Calculated properties

PET-OMat-S (machine-learned potential) gives Y$_3$Ru$_2$In [P4/mmm, #123] a V/N of 22.2 A^3/atom.
PBEsol gives YGaF6 [Fm-3m] (+2% biaxial strain in the (001) plane) a V/N of 17.3 A^3/atom.
PBEsol gives chalcopyrite CuInTe$_2$ (-3% [100] uniaxial strain) a V/N of 29.4 A^3/atom. In experiments on unstrained CuInTe2 (I-42d), the volume is 29.33 Å³/atom (diffraction).
LDA gives MgZnO2 [P-6m2] a V/N of 10.8 A^3/atom.
r2SCAN predicts that LaNi$_3$Cu$_2$ [P6/mmm, #191] ((0001) in-plane biaxial strain of +1.2%) has a V/N of 14.7 A^3/atom.
MACE-MPA-0 (machine-learned potential) gives wurtzite BP [P6$_3$mc, #186] (-1.2% [0001] uniaxial strain) a V/N of 11.7 A^3/atom. Measurements on unstrained BP (F-43m) find a volume of 11.68 Å³/atom (diffraction).
rev-vdW-DF2 predicts that Pt$_3$S$_2$Se$_2$Te$_2$ [P3m1, #156] has a V/N of 21.8 A^3/atom.
PBEsol gives CaAl$_2$La [Fm$\bar{3}$m, #225] a V/N of 25.5 A^3/atom.
LDA predicts that Rb2ZrClI3Br2 [Cm] (+1% uniaxial strain along [001]) has a V/N of 34.2 A^3/atom.
r2SCAN+SOC predicts that Ta$_2$N [P$\bar{3}$1m, #162] has a V/N of 13.3 A^3/atom.
HISS gives LaNi$_2$SbAs [Cmcm, #63] a V/N of 18.4 A^3/atom.
r2SCAN gives Na2LaTlI6 [R3] a V/N of 43.4 A^3/atom.